zinc-blende CdS in F-43m (at 8 GPa) was studied in PBE0, where its calculated direct gap E_g,dir equals 2.859 eV. As measured, CdS (zincblende, F-43m) at ambient pressure has a band gap of 2.4 eV (300 K, direct).

BeZnO2 in P3m1, trigonal (-1.5% strain along the [1-100] axis, no transverse cell relaxation) was studied in GW (G0W0@PBE), where its calculated direct gap E_g,dir equals 4.031 eV.

Sr2ZrGeO6 in Amm2 was studied in PBE0@PBE, where its calculated direct gap E_g,dir equals 5.178 eV.

A two-dimensional crystal of HfSnS4 was studied in PBEsol+SOC, where its calculated direct gap E_g,dir equals 0.901 eV.

Within PBE0, MgZn5S6 in P3m1 is found to have a calculated direct gap E_g,dir of 4.024 eV.

Within HSE06, LiInSn2O6 in Pmm2, orthorhombic ((001)-plane biaxial strain: -1.5%) is found to have a calculated direct gap E_g,dir of 2.615 eV.

Within PBE, InGaAlN3 in Imm2, orthorhombic ((001)-plane biaxial strain: +2.4%) is found to have a calculated direct gap E_g,dir of 1.007 eV.

ScAlO3 in C2/m (-1.6% biaxial strain in the (001) plane) was studied in PBEsol, where its calculated direct gap E_g,dir equals 4.381 eV.

cubic barium difluoride in Fm-3m, cubic was studied in HSE06@PBE, where its calculated direct gap E_g,dir equals 8.822 eV. In experiments on it, the smallest direct gap is 11.0 eV (fluorite, single crystal, Γ15-Γ1 interband transition, above exciton peak, reflection spectra).

Within HSE06, chalcopyrite magnesium silicon nitride in I-42d, tetragonal (ε_[001] = -0.8%, uniaxial) is found to have a calculated direct gap E_g,dir of 4.928 eV. Experimentally, MgSiN2 (Pna21) has a smallest direct gap of 6.35 eV (film, optical transmittance).

Mg2Cd6S3Se5 in Cm, monoclinic ((001)-plane biaxial strain: -1%) was studied in WC, where its calculated direct gap E_g,dir equals 0.990 eV.

Within HSE06@PBE, Zn4HfSiO8 in I-4, tetragonal is found to have a calculated direct gap E_g,dir of 4.374 eV.

Si2GeO6 in C222, orthorhombic (+1.6% biaxial strain parallel to (001), zero out-of-plane strain) was studied in HSE06@PBE, where its calculated direct gap E_g,dir equals 6.452 eV.

Within HSE06@PBE, Ga3Al2P2Sb3 in Imm2, orthorhombic is found to have a calculated direct gap E_g,dir of 1.012 eV.

ordered In0.5Ga0.5N in Cm, monoclinic (ε_[100] = -0.8%, uniaxial) was studied in PBE0@PBE, where its calculated direct gap E_g,dir equals 1.886 eV. When In0.5Ga0.5N (alloy, wurtzite, P63mc) is measured, the band gap is 1.75 eV (film, 295 K, optical absorption).

Within r2SCAN0+D4, Cd3S2Se in P3m1, trigonal is found to have a calculated direct gap E_g,dir of 2.446 eV.

ordered Zr0.25Ti0.75O2 in P-4m2, tetragonal ((110)-plane biaxial strain: -3.6%) was studied in HSE06, where its calculated direct gap E_g,dir equals 3.606 eV.

A sheet of AgInI2 was studied in HSE06@PBE, where its calculated direct gap E_g,dir equals 2.869 eV.

Within LDA, Ca3SnI8 in P3m1, trigonal ((0001)-plane biaxial strain: -1%) is found to have a calculated direct gap E_g,dir of 2.202 eV.

Pb2ZrTiO6 in Amm2 was studied in HSE03, where its calculated direct gap E_g,dir equals 3.092 eV.

Within B3PW91, Al4Te2SeS in P3m1, trigonal (+3% biaxial strain parallel to (0001), zero out-of-plane strain) is found to have a calculated direct gap E_g,dir of 2.054 eV.

Within PBEsol, Ga2AlSb3 in I-4m2, tetragonal is found to have a calculated direct gap E_g,dir of 0.365 eV.

Within GW (G0W0@PBE), galena (PbS) in Fm-3m is found to have a calculated direct gap E_g,dir of 0.537 eV. As measured, PbS (Fm-3m) has a smallest direct gap of 0.41 eV (rocksalt, 300 K).

BaSrTi2O6 in Fm-3m (+3.38% shear strain between [001] and [110]) was studied in TASK, where its calculated direct gap E_g,dir equals 2.447 eV. Experimentally, BaSrTi2O6 (alloy, Pm-3m) has a smallest direct gap of 3.96 eV (film, optical transmittance).

Within HSE06@PBE, RbInS2 in I-42d, tetragonal (P = 4.5 GPa) is found to have a calculated direct gap E_g,dir of 2.832 eV.

Within GLLB-SC, LiNbO3 in R3m is found to have a calculated direct gap E_g,dir of 5.908 eV. Measurements on LiNbO3 (R3c) find a smallest direct gap of 4.12 eV (optical absorption).

Within HSE06@PBE, zinc blende aluminum monophosphide in F-43m, cubic ((111)-plane biaxial strain: +1%) is found to have a calculated direct gap E_g,dir of 3.911 eV. Measurements on unstrained AlP (zincblende, F-43m) find a smallest direct gap of 3.63 eV (4 K, optical).

Au2ZnSiS4 in I-42m, tetragonal was studied in AM05, where its calculated direct gap E_g,dir equals 0.351 eV.

cubic CsO4Cl in F-43m (+0.8% biaxial strain in the (001) plane) was studied in PBE, where its calculated direct gap E_g,dir equals 5.307 eV.

Within PBEsol, PbCaTi2O6 in Pmm2, orthorhombic (lattice fixed to that of BaCaTi2O6) is found to have a calculated direct gap E_g,dir of 2.203 eV.

AlBiO4 in P-421m was studied in HSE06, where its calculated direct gap E_g,dir equals 1.998 eV.

BaSi6N8 in Imm2, orthorhombic was studied in HSE06@PBE, where its calculated direct gap E_g,dir equals 4.955 eV.